Simulation summary

cubic AlNi₂Ta (space group Fm3̄m) (using the TaNi₂Ga cell parameters) was studied in LDA, where its density of states within about 0.2 eV of the Fermi level equals 0.554 states/eV per atom, its mean Fermi velocity equals 3.623 10⁵ m/s and its largest spin moment on one atom equals 0.000 μB.
stannite HgCu₂GeS₄ (shear strain of +3.38% between the [001] and [110] directions) was studied in r²SCAN, where its lowest optical phonon at the zone centre (negative if imaginary) equals 44.26 cm⁻¹.
Within PET-OMat-S (machine-learned potential), cubic Pd₂YLa (space group Fm3̄m) is found to have a shear modulus (Hill average) of 18.74 GPa, a Young's modulus (Hill average) of 51.98 GPa, an elastic constant C11 of 112.8 GPa, an elastic constant C12 of 58.63 GPa, an elastic constant C44 of 14.60 GPa and a Poisson's ratio (Hill average) of 0.387.
Within vdW-DF-cx, Cu2GaAlO4 (space group P-6m2) is found to have a formation energy of -1.84 eV per atom.
Within PBEsol+DMFT, cubic Fe₅Hf (space group F4̄3m) is found to have a largest lasting moment of a d shell in the paramagnet of 2.503 μB and a largest instantaneous moment of a d shell of 2.754 μB.
trigonal TiHf₂Se₆ (space group P3̄m1) (using the Hf₂TiS₆ cell parameters) was studied in r²SCAN+D3(BJ) (remark: without LO-TO splitting), where its highest zone-center phonon frequency equals 318 cm⁻¹.
tetragonal CrRb₂F₅ (space group P4/mmm) (+4.5% (001) biaxial strain, out-of-plane dimension fixed) was studied in HSE03, where its theoretical band gap equals 4.85 eV.
Within r²SCAN, tetragonal YCaSb (space group P4/nmm) (using the CaScSb cell parameters) is found to have a density of states within about 0.2 eV of the Fermi level of 0.673 states/eV per atom, a Drude plasma energy (mean over directions) of 1.578 eV, a Drude plasma energy (in the basal plane) of 1.664 eV, a resistivity times mean free path, ρλ (mean over directions) of 52.28 10⁻¹⁶ Ω m² and a resistivity times mean free path, ρλ (in the basal plane) of 45.43 10⁻¹⁶ Ω m².
Within MACE-MPA-0 (machine-learned potential), TiGe (space group Cmcm) is found to have a volume of 16.0 Å³ per atom.
Within r²SCAN, tetragonal Ir₂LaB₂N (space group I4/mmm) (+1.6% uniaxial strain parallel to [001]) (remark: without LO-TO splitting) is found to have a highest zone-center phonon frequency of 1019 cm⁻¹.
Within HISS, orthorhombic Hf₃NbC₄ (space group Pmmm) is found to have a theoretical band gap of 0.00 eV.
Measurements on unstrained CoPtO2 (delafossite, R-3m) find a resistivity of 2.1 μΩ cm (single crystal, in the basal plane, 295 K, four-probe a.c. transport). Within PBEsol, rhombohedral CoPtO₂ (space group R3̄m) (shear strain of +0.75% between the [0001] and [112̄0] directions) is found to have a resistivity at 300 K of 3.8 μΩ cm.
CdZn3S3Se (space group R3m) was studied in r²SCAN, where its lowest optical phonon at the zone centre (negative if imaginary) equals 40.37 cm⁻¹.
Within LDA, hexagonal GaGe₅ (space group P6̄m2) (remark: doubtful: it includes the strain energy of another functional's geometry) is found to have a formation energy of 0.32 eV per atom.
Within r²SCAN, orthorhombic Mo₃V₅ (space group Cmmm) is found to have a density of states within about 0.2 eV of the Fermi level of 1.055 states/eV per atom.
Experimentally, unstrained Al2Pt (Fm-3m) has a volume of 17.20 Å³/atom (diffraction). Within SevenNet-l3i5 (machine-learned potential), fluorite-type Al₂Pt (+1.2% uniaxial strain parallel to [111]) is found to have a volume of 17.5 Å³ per atom.
Within r²SCAN, tetragonal WMoO₄ (space group P4̄2₁m) (remark: doubtful) is found to have a resistivity from phonons at 300 K (in the basal plane) of 65.53 μΩ cm, a resistivity from phonons at 300 K (along c) of 171.5 μΩ cm, an electron-phonon coupling constant λ of 0.295 and an electrons' mean free path at 300 K of 5.626 nm.
tetragonal ZnCuRhHf (space group I4̄m2) was studied in mBEEF, where its density of states within about 0.2 eV of the Fermi level equals 0.350 states/eV per atom and its mean Fermi velocity equals 3.087 10⁵ m/s.
rhombohedral AuGeP (space group R3m) was studied in WC, where its density of states within about 0.2 eV of the Fermi level equals 0.379 states/eV per atom and its mean Fermi velocity equals 9.619 10⁵ m/s.
orthorhombic SrRa₃Te₄ (space group Cmmm) was studied in LDA, where its hole mass (harmonic mean over directions) equals 0.341 m_e.
Within PET-OMat-S (machine-learned potential), tetragonal Al₂Mg₂Ca (space group I4/mmm) is found to have a formation energy of -0.11 eV per atom.
trigonal Na₃H₂F (space group P3̄m1) was studied in PBEsol, where its bulk modulus equals 31 GPa.
Experimentally, TaYO4 (C2/c) at ambient pressure has an optical gap of 5.0 eV (single crystal, absorption edge from Tauc plots of polarized transmittance). Within DSH, M-TaYO₄ (space group C2/c) (under 1.5 GPa) is found to have a theoretical band gap of 6.86 eV.
rhombohedral BiAlScLiO₆ (space group R3) (+1.5% uniaxial strain parallel to [11̄00]) was studied in PET-OMat-S (machine-learned potential), where its energy relative to the unstrained cell equals 1.307 meV/atom and its uniaxial stress, positive in tension equals 2.450 GPa.